Simulation summary

Crystal & Symmetry & System & experiment & Method & Volume [Å³/atom] \\
\hline
Zr4S3Se2Te3 & P3m1 & - & - & SCAN+rVV10 & 27 \\
LaTaO4 & Cmc21 & +1% uniaxial strain along [010] & unstrained LaTaO4 (Cmc21): volume = 13.70 Å³/atom (diffraction) & SevenNet-0 (machine-learned potential) & 14 \\
GaInNAs & R3m & - & - & MACE-MPA-0 (machine-learned potential) & 19 \\
1T-niobium ditelluride & P-3m1 & under 1 GPa pressure & NbTe2 (C2/m) at ambient pressure: volume = 26.20 Å³/atom (diffraction) & rVV10 & 27 \\
Ti2NbSe6 & R-3 & - & - & HSE06+D3(BJ) & 20 \\
RbAcS2 & P63/mmc & - & - & DFT-r2SCAN & 33 \\
ZnGePSb & Cm & - & - & DFT-HSE06 & 24 \\
Mg2Ge2PAs3 & C2 & - & - & DFT-PBEsol & 24 \\
B3 calcium telluride & - & - & CaTe (Fm-3m): volume = 31.93 Å³/atom (diffraction) & DFT-r2SCAN & 44 \\
nickel(II) telluride & R-3m & uniaxially strained by -2% along [1-100] & unstrained NiTe (P63/mmc): volume = 18.15 Å³/atom (diffraction) & r²SCAN+D3(BJ) & 21 \\
SrAlInSnO6 & R3 & -2% biaxial strain in the (11-20) plane & - & PET-OMat-S (machine-learned potential) & 14 \\
AgSiP & R3m & - & - & DFT-PBEsol & 20 \\
VW3CN & Imm2 & (010) plane strained biaxially by +1.5% & - & DFT-PBEsol & 12 \\
Cd3Hg2S4Se & R3m & (0001) plane strained biaxially by +3% & - & DFT-r2SCAN & 27 \\
hafnium disulphide & R-3m & - & - & rVV10 & 23 \\
MgZn2O3 & P31m & - & - & DFT-PBEsol & 12 \\
Sr5Te4Se & C2/m & - & - & DFT-r2SCAN & 36 \\
Si2STe2Se & Cm & - & - & PET-OMAD-S+D3(BJ) (machine-learned potential) & 27 \\
CsVTe2 & C2/c & - & - & DFT (LDA) & 36 \\
Sc3Se2S & Cmcm & - & - & DFT-HSE06 & 20 \\
L10 titanium aluminide & - & - & - & mBEEF & 16 \\
Ni3IrSc2 & R-3m & - & - & DFT-PBEsol & 14 \\
ZnAg2SiO4 & Pc & uniaxially strained by -1% along [001] & unstrained ZnAg2SiO4 (Pc): volume = 12.98 Å³/atom (diffraction) & r²SCAN+D3(BJ)-ATM & 13 \\
TiWP2 & P-3m1 & - & - & MS2 & 15 \\
tetradymite-type Sb2SeTe2 & - & - & volume = 30.32 Å³/atom (302 K, diffraction) & PBEsol+D3(BJ)-ATM & 28 \\
ZnLiCsSe2 & I-4m2 & - & - & DFT-r2SCAN & 26 \\
Al4PAs3 & I-42m & - & - & DFT-r2SCAN & 22 \\
InAlPAs & Pmm2 & +1.5% uniaxial strain along [001] & - & DFT (LDA) & 24 \\
Pt3ZrS3Se5 & Pm & - & - & rVV10 & 22 \\
CsCl-type rhodium aluminide & - & (111) plane strained biaxially by +2% & - & optPBE-vdW & 14 \\
barium germanate & R-3 & - & - & DFT-PBEsol & 14 \\
SiAsS & P-1 & - & - & vdW-DF3-opt1 & 23 \\